crystal & symmetry & system & method & remark & result & expt. \\
\hline
molybdenum diselenide (MoSe$_2$) & - & nanosheet, -0.5% uniaxial strain along a shortest lattice vector & GFN1-xTB (tight binding) & - & theoretical band gap 1.32 eV & - \\
W2MoO9 & Cmmm & +0.75% biaxial strain in the (001) plane & PET-OMAD-S (machine-learned potential) & - & energy relative to the unstrained cell 2.276 meV/atom; mean in-plane stress, positive in tension 3.212 GPa & - \\
K2NiF4-type strontium orthotitanate & - & - & DFT-PBEsol & - & volume 13.4 Å³/atom & volume = 13.58 Å³/atom (diffraction) \\
CuInSnO4 & Pmc21 & - & DFT-r2SCAN & - & volume 12.6 Å³/atom & - \\
CuPt-ordered InAlP$_2$ & - & - & PBE+D3 & - & elastic Debye temperature 375.2 K & - \\
Ba$_2$Li$_2$CS & No. 187 & - & PET-MAD-S 1.6 (machine-learned potential) & - & bulk modulus 40 GPa & - \\
VNbCSi & No. 160 & - & DFT-PBEsol & - & density of states within about 0.2 eV of the Fermi level 0.903 states/eV per atom; mean Fermi velocity 3.426 10⁵ m/s & - \\
TaMoO$_4$ & No. 14 & - & LAK & doubtful: it includes the strain energy of another functional's geometry & formation energy -2.53 eV/atom & - \\